Crystal & Symmetry & System & Method & Remark & Result & measured \\
\hline
NbWV$_{2}$O$_{8}$ & P2/m & - & DFT (PBE) & - & electronic DOS in a window of about ±0.4 eV centered on the Fermi energy 0.498 states/eV per atom; spin polarization near the Fermi level 69.38 %; maximum local spin moment 1.644 Bohr magnetons & - \\
Ga2Al3P5 & I-4m2 & at 1.5 GPa & DFT (PBE) & - & minimum optical phonon frequency ω$_{min}$ at the Γ point (imaginary modes negative) 85.46 cm-1; mean high-frequency relative permittivity 9.000; static refractive index n(0) averaged over directions 3.000 & - \\
Al3NPAs & P3m1 & -1.2% uniaxial strain along [0001] & DFT (PBEsol) & - & strain energy E$_{s}$ 1.507 meV per atom; axial stress under uniaxial loading (tensile positive) -2.284 GPa & - \\
orthorhombic ZnSiN$_{2}$ & - & +1.5% uniaxial strain along [100], other dimensions held & HSE06@PBE & - & calculated smallest direct gap 5.127 eV & - \\
rock-salt ScN & - & - & SCAN & - & volume 11.3 Å³ per atom & volume 11.39 Å³/atom (diffraction) \\
Sr$_{2}$CdFeO$_{4}$ & I4/mmm & -1.6% biaxial strain in the (100) plane & BLYP & - & electronic DOS in a window of about ±0.2 eV centered on the Fermi energy 0.527 states/eV per atom; spin polarization near the Fermi level -71.10 %; maximum local spin moment 2.481 Bohr magnetons & - \\
HfZr$_{2}$NbO$_{8}$ & P$\bar{4}$m2 & +2% uniaxial strain along [100] & DFT (PBEsol) & - & strain energy E$_{s}$ 3.337 meV per atom; axial stress under uniaxial loading (tensile positive) 5.142 GPa & - \\
AlIn & P4/mmm & +4.5% uniaxial strain along [001] & PET-OMat-S (machine-learned potential) & doubtful: it relaxed to a cell whose proportions differ from the given one's by over 8% & strain energy E$_{s}$ 3.213 meV per atom; axial stress under uniaxial loading (tensile positive) 0.933 GPa & - \\
GaAlN$_{2}$ & P3m1 & P3m1 order with 33% unlike pairs & DFT (PBE) & doubtful: it includes the strain energy of another functional's geometry & formation energy from the elements -1.06 eV/atom & - \\
cubic GaAs & - & - & PET-OMat-S (machine-learned potential) & - & G$_{VRH}$ 38.15 GPa; isotropic Young's modulus in the Voigt–Reuss–Hill (VRH) scheme 94.17 GPa; c$_{11}$ 95.05 GPa; c$_{12}$ 41.02 GPa; c$_{44}$ 48.08 GPa; Poisson's ratio (Voigt–Reuss–Hill average) 0.234 & shear modulus 48.7 GPa, Young's modulus 120 GPa (zincblende), C11 118.8 GPa (single crystal, 300 K), C12 53.8 GPa (zinc blende, 300 K), C44 59.4 GPa (zinc blende), Poisson's ratio 0.29 (sphalerite) \\
FeB-type TiSi & Pnma & +2.4% biaxial strain in the (100) plane & DFT (PBE) & - & longest Si–neighbour distance in the first coordination sphere 2.768 Å; out-of-plane strain ε$_{⊥}$ for the (100) orientation -1.980 % & - \\
PdCuNiSn & F$\bar{4}$3m & at 7.5 GPa & DFT (PBEsol) & - & electronic DOS in a window of about ±0.2 eV centered on the Fermi energy 0.466 states/eV per atom; average band velocity magnitude at E$_{F}$ 7.468 10⁵ m/s & - \\
Pd$_{6}$GeSi$_{2}$ & P$\bar{6}$ & -2.25% uniaxial strain along [0001], other dimensions held & DFT (PBE) & - & average nearest-neighbor distance 2.487 Å; minimum distance from Pd to its nearest neighbors 2.435 Å; longest Pd–neighbour distance in the first coordination sphere 2.922 Å & - \\
Pd$_{3}$Zn$_{3}$SnGe & Pm & +3.6% biaxial strain in the (001) plane & DFT (PBE) & - & calculated bandgap 0.00 eV & - \\
ReTe$_{2}$ & Pa$\bar{3}$ & - & rVV10 & without LO-TO splitting & ω$_{max}$(Γ) 164 cm-1 & - \\
NbO & Pm$\bar{3}$m & - & r2SCAN meta-GGA & - & Poisson's ratio (Voigt–Reuss–Hill average) 0.246; polycrystalline P-wave velocity 8.081 km/s; transverse sound velocity v$_{t}$ of the polycrystalline aggregate 4.692 km/s; elastic Debye temperature θ$_{D}$ 667.7 K & Debye temperature 657 K (ordered defect NaCl, calorimetric, extrapolated to 0 K) \\